DFT results

| Crystal | Space group | Case | Method | Remark | Result | experimental value |
|---|---|---|---|---|---|---|
| Mo3S2SeTe3 | Cm | at 2 GPa | r2SCAN+D3(BJ) | - | longest Mo bond length in the first coordination shell 2.721 angstrom; relative volume change -4.218 % | - |
| Zn4SnSiO8 | I-4 | - | DFT-PBEsol | - | formation enthalpy -1.73 eV per atom | - |
| monoclinic I4K2Pb | C2/m | lattice fixed to that of Rb2PbI4 | DFT-r2SCAN | - | theoretical minimum direct band gap 2.863 eV | - |
| cubic perovskite Br3CaCs | - | +1% uniaxial strain parallel to [001] | r2SCAN+D3(BJ) | - | total energy per atom referenced to zero strain 0.492 meV per atom; uniaxial stress (+ tensile, − compressive) 0.483 GPa | - |
| AlGaSe3 | Cc | - | DFT (LDA) | - | formation enthalpy -0.68 eV per atom | - |
| In2NP | Pmc21 | - | DFT-HSE06 | doubtful: it includes the strain energy of another functional's geometry | formation enthalpy -0.04 eV per atom | - |
| tetragonal BGaP2 | P-4m2 | -0.5% uniaxial strain parallel to [001] | optPBE-vdW | - | total energy per atom referenced to zero strain 0.235 meV per atom; uniaxial stress (+ tensile, − compressive) -0.901 GPa | - |
| Cu3VS3Te | R3m | - | DFT-PBEsol | doubtful | static relative permittivity 9.3 | - |
| RbKAgNbO4 | I-4 | - | r2SCAN+D3(BJ)-ATM | - | average volume per atom 19.9 Å3/atom | - |
| monoclinic Ba2O5Sb2 | P21/c | - | DFT-HSE06 | - | theoretical electronic band gap 2.83 eV | - |
| cubic MgO4Ti2 | - | - | LDA+U | - | electronic density of states near the Fermi level (within about 0.4 eV) 0.549 states/eV per atom | - |
| Cu2GeS3 | Imm2 | -1.5% uniaxial strain along [010] | vdW-DF-cx | - | theoretical electronic band gap 0.00 eV | unstrained Cu2GeS3 (Cc): band gap = 1.59 eV (exciton photoluminescence) |
| trigonal Ga3N2P | P31m | - | DFT-r2SCAN | - | formation enthalpy -0.39 eV per atom | - |
| orthorhombic Mo4NbSi | Amm2 | - | DFT-HSE06 | - | electronic density of states near the Fermi level (within about 0.2 eV) 0.618 states/eV per atom | - |
| Ca4Nb2S9 | P63/m | - | DFT-r2SCAN | - | lowest q = 0 optical phonon frequency ν_opt (minus sign if imaginary) -93.79 cm⁻¹; average electronic part of the relative permittivity 5.982; n_avg (long-wavelength limit, mean over directions) 2.446 | - |
| rhombohedral Ga2MgPt2Zn2 | R-3m | - | DFT-HSE06 | - | theoretical electronic band gap 0.00 eV | - |
| trigonal C2Nb3VZn2 | P3m1 | - | TPSS | - | average volume per atom 14.0 Å3/atom | - |
| AgIn5Se8 | P-42m | - | DFT-r2SCAN | without LO-TO splitting | highest Γ-point phonon frequency 233 cm⁻¹ | - |
| tetragonal AgGaHg2Se4 | I-42m | - | CAM-B3LYP | - | theoretical electronic band gap 2.82 eV | - |
| orthorhombic Mg3O5Sr2 | Immm | +0.8% uniaxial strain parallel to [001] | rigid-ion Morse (force field) | without LO-TO splitting | highest Γ-point phonon frequency 625 cm⁻¹ | - |
| CaSrGe | F-43m | - | PET-OMat-S (machine-learned potential) | - | formation enthalpy -0.55 eV per atom | - |
| tetragonal CaCu2ScTa | I-4m2 | - | DFT-r2SCAN | - | average volume per atom 20.1 Å3/atom | - |
| L10 NiFe | P4/mmm | +1.2% shear strain between [001] and [100] | MACE-MPA-0 (machine-learned potential) | - | lowest q = 0 optical phonon frequency ν_opt (minus sign if imaginary) 167.1 cm⁻¹ | - |
| cubic TeTi3 | Pm-3n | - | PET-OMAD-S (machine-learned potential) | - | lowest q = 0 optical phonon frequency ν_opt (minus sign if imaginary) 98.13 cm⁻¹ | - |